Task: estimate the r2SCAN result for CrNb5AsTe7 in Pm.
Answer: computed band gap 0.00 eV

Task: estimate the G0W0 with spin-orbit coupling result for CaSrO2 in R-3m, rhombohedral.
Answer: computed band gap 5.87 eV

Task: estimate the r2SCAN result for SrGdO2F in Pnma.
Answer: computed band gap 3.77 eV

Task: estimate the HSE06 result for Be5Hg2Mg3F20 in Fddd, orthorhombic.
Answer: computed band gap 6.00 eV

Q: What does r2SCANh give for CdSe2 in Pnnm, orthorhombic?
A: The computed band gap is 0.94 eV.

Q: What does HSE06 give for TaNb5O24P4F2 in P2_1/c, monoclinic?
A: The computed band gap is 4.09 eV.

Q: What does r2SCAN+rVV10 give for Al2BiO3F3 in P31m, trigonal?
A: The computed band gap is 5.25 eV.

Task: estimate the HSE06 result for InBr in Cmcm.
Answer: computed band gap 1.40 eV
In the lab, InBr (Cmcm) shows a band gap of 2.13 eV (single crystal, 2 K, wavelength-modulated absorption).

Task: estimate the r2SCAN result for Hf3ZnN2 in P6_3/mmc, hexagonal.
Answer: computed band gap 0.00 eV

Task: estimate the HSE06 result for Ir4Cu4BiBa7O24 in P1, triclinic.
Answer: computed band gap 1.01 eV

Task: estimate the HSE06 result for CsBa2W2ReO12 in P-1.
Answer: computed band gap 4.80 eV

Task: estimate the HSE06 result for Th2N2Te in P-3m1, trigonal.
Answer: computed band gap 1.37 eV